Within GAM, NbAl [I41/amd] is found to have a computed E_gap of 0.00 eV.
ordered GaTe0.5S0.5 [P63mc] was studied in vdW-DF-cx (remark: doubtful: it includes the strain energy of another functional's geometry), where its formation enthalpy equals -0.46 eV/atom.
Within HSE12s, TaNbS4 [P-3m1] (1 + 1 superlattice) is found to have a computed E_gap of 0.00 eV.
CuAgAs2S2 [P21/c] (m/n superlattice, m = 2, n = 2) was studied in PET-OMAD-S (machine-learned potential), where its shear modulus (VRH average) equals 17.55 GPa, its polycrystalline Young's modulus (Hill) equals 47.92 GPa, its Poisson's ratio (Voigt–Reuss–Hill average) equals 0.365, its vL (polycrystal) equals 4.006 km s⁻¹, its transverse acoustic velocity vT in polycrystalline form equals 1.845 km s⁻¹ and its Debye temperature from elastic constants equals 225.4 K.
Within r2SCAN, rock-salt PbSe [Fm-3m] is found to have a compression modulus of 52 GPa. In experiments on it, the bulk modulus is 47.7 GPa (cubic, from elastic constants).
Ir2Co3Ni3 [Pmm2] (m/n superlattice, m = 1, n = 1) was studied in HSE12s, where its density of states N(E) averaged over approximately EF ± 0.4 eV equals 0.442 states/eV per atom, its spin polarization near the Fermi level equals -27.98 % and its maximum site-projected spin moment equals 2.392 μB.
Within PET-OMat-S (machine-learned potential), HfTiGe [P4/nbm] (m/n superlattice, m = 2, n = 2) is found to have a formation enthalpy of -0.57 eV/atom.
Within rVV10, TaNbS [P4mm] (m/n superlattice, m = 1, n = 1) is found to have a mean atomic volume of 17.9 Å^3/atom.
CuNiO2 [Pmmm] (1 + 1 superlattice) was studied in PBEsol, where its compression modulus equals 182 GPa.
Within TPSS, rutile CuF2 [P42/mnm] is found to have a density of states N(E) averaged over approximately EF ± 0.4 eV of 0.399 states/eV per atom, a spin polarization near the Fermi level of -94.00 % and a maximum site-projected spin moment of 0.755 μB. In the lab, CuF2 (monoclinic distorted rutile, P21/c) shows an ordered moment of 0.75 μB (for Cu, neutron powder diffraction).
NaCuMnTeSe [P3m1] (m/n superlattice, m = 2, n = 2) was studied in vdW-DF-C09, where its maximum site-projected spin moment equals 4.390 μB.
MnSnNi6 [P4/mmm] (m/n superlattice, m = 2, n = 2) was studied in WC, where its net magnetic moment μ equals 0.58 μB per atom.
Ba2Co3Rh3Pb4 [P6/mmm] (m/n superlattice, m = 2, n = 2) was studied in HISS, where its computed E_gap equals 0.00 eV.
MgZnC [F-43m] (1 + 1 superlattice) was studied in PBEsol+D3, where its compression modulus equals 133 GPa.
Within HSE06+D3, a 2D sheet of Mg2Ga2S5 (2L, θ = 0°, S aligned over a deeper S atom) is found to have an E_vac − E_CBM of 3.63 eV.
Within HSE06, In2Ga2AsPSb2 [P2] (m/n superlattice, m = 1, n = 1) is found to have a computed E_gap of 0.36 eV.